DFT results

Formula & Symmetry & Functional & Result & lab value \\
\hline
WMoO6 & P2/c & HSE06 hybrid DFT & cell volume per atom 13.9 Å^3/atom & - \\
RbSiF5 & Pnma, no. 62 & PBE0 & net magnetization 0.00 μ_B/atom & - \\
Mn2RuPd6Pt3 intermetallic & P-3m1, no. 164 & r2SCAN meta-GGA & cell volume per atom 14.9 Å^3/atom & - \\
Mg2NBr & P4/nmm, no. 129 & r2SCAN meta-GGA & cell volume per atom 17.7 Å^3/atom & - \\
potassium iron chloride (K4Fe3Cl12) & I4/m, no. 87 & r2SCAN+U+rVV10 & formation enthalpy -1.60 eV atom⁻¹ & - \\
tungsten nickel phosphide (WNi4P2) & P4_2/mnm, no. 136 & the learned potential PET-OMATPES (at r2SCAN's structures) & formation energy calculated with a machine-learned force field (MLFF) -0.343 eV atom⁻¹; MLIP energy relative to the mixture or to the other trial 90 meV/atom; ML-potential pressure P at the DFT lattice parameters -0.3 GPa & - \\
potassium iron technetium oxide (K2FeTcO6) & Fm-3m, no. 225 & r2SCAN+U & largest atomic magnetic moment 4.00 μ_B; magnetization 0.00 T; energy of the lowest non-ferromagnetic order relative to the ferromagnetic state -48 meV per magnetic atom & - \\
rock-salt calcia & Fm-3m, no. 225 & r2SCAN meta-GGA & formation enthalpy -3.22 eV atom⁻¹ & formation enthalpy -635.1 kJ/mol (cubic, 298 K) \\
palladium dichloride (PdCl2) & C2/m, no. 12 & r2SCAN+rVV10 & cell volume per atom 22.8 Å^3/atom & PdCl2 (Pnnm): volume 23.33 Å³/atom (diffraction) \\
LiOs intermetallic & P-6m2, no. 187 & r2SCAN meta-GGA & calculated density 12.04 g cm⁻³; cohesive energy of the solid 4.68 eV atom⁻¹; density of states at the Fermi energy 0.52 per eV per atom & - \\
uranium iridium germanide (UIrGe2) & Immm, no. 71 & DFT (PBE) & calculated VBM–CBM gap 0.00 eV & - \\
yttrium oxide fluoride (YOF) & I-4m2, no. 119 & r2SCAN meta-GGA & calculated density 3.90 g cm⁻³; formation energy ΔE_cp relative to the most competing phases 288 meV/atom; cohesive energy of the solid 6.53 eV atom⁻¹ & YOF (phase not stated): density 5.18 g/cm³ \\
Y2O2(SO4) & C2/c & HSE06 hybrid DFT & calculated min. direct gap 7.05 eV & - \\
K2FeVF6 & Fm-3m & HSE06 hybrid DFT & calculated VBM–CBM gap 3.38 eV & - \\
cesium rubidium telluride (Cs2RbTe2) & C2/m, no. 12 & r2SCAN+rVV10 & net magnetization 0.00 μ_B/atom & - \\
ordered TlBr0.25Cl0.75 & Pmmm, no. 47 & HSE06 hybrid DFT & calculated min. direct gap 2.47 eV & - \\
thulium tungsten oxide (Tm2WO6) & P4_2/mnm, no. 136 & DFT (PBE) & calculated density 8.56 g cm⁻³; formation energy ΔE_cp relative to the most competing phases 61 meV/atom & - \\
V4O5 & C2/m & r2SCAN+U & net magnetization 0.00 μ_B/atom & - \\
potassium lithium beryllium arsenide (KLiBe2As2) & P-3m1, no. 164 & r2SCAN+rVV10 & net magnetization 0.00 μ_B/atom & - \\
K2CrIr3P4 & C222 & r2SCAN meta-GGA & formation enthalpy -0.67 eV atom⁻¹ & - \\
ReNi4Ir3 & P-4m2 & DFT (PBE) & cell volume per atom 12.7 Å^3/atom & - \\
ZrW2O8 & P-3m1 & r2SCAN meta-GGA & net magnetization 0.00 μ_B/atom & - \\
CuInSe2 & P3m1 & r2SCAN meta-GGA & formation enthalpy -0.45 eV atom⁻¹ & CuInSe2 (I-42d): formation enthalpy -200 kJ/mol \\
NaN3 & C2/m & r2SCAN meta-GGA & calculated density 1.93 g cm⁻³; formation energy ΔE_cp relative to the most competing phases -20 meV/atom; cohesive energy of the solid 3.99 eV atom⁻¹ & NaN3 (hexagonal, R-3m): density 1.846 g/cm³ (293 K) \\
ilmenite-type magnesium metastannate & - & r2SCANh & net magnetization 0.00 μ_B/atom & - \\
potassium vanadium cobalt arsenide (K2VCoAs2) & P-4m2, no. 115 & r2SCAN meta-GGA & calculated VBM–CBM gap 0.00 eV & - \\
copper niobium selenide (CuNb3Se6) & P-62m, no. 189 & r2SCAN+rVV10 & formation enthalpy -0.84 eV atom⁻¹ & - \\
sodium iron zirconium fluoride (NaFeZr2F11) & C2/m, no. 12 & r2SCAN+U & calculated density 3.60 g cm⁻³; formation energy ΔE_cp relative to the most competing phases 3 meV/atom & - \\
calcium zinc oxide (CaZn9O10) & Cm, no. 8 & r2SCAN meta-GGA & net magnetization 0.00 μ_B/atom & - \\
potassium vanadium selenide (K3VSe4) & I-43m, no. 217 & DFT (PBE) & formation enthalpy -1.03 eV atom⁻¹ & - \\
LaPtAl & P-62m & r2SCAN meta-GGA & formation enthalpy -1.11 eV atom⁻¹ & - \\
calcium lutetium silver telluride (CaLuAgTe3) & Imm2, no. 44 & r2SCAN meta-GGA & net magnetization 0.00 μ_B/atom & - \\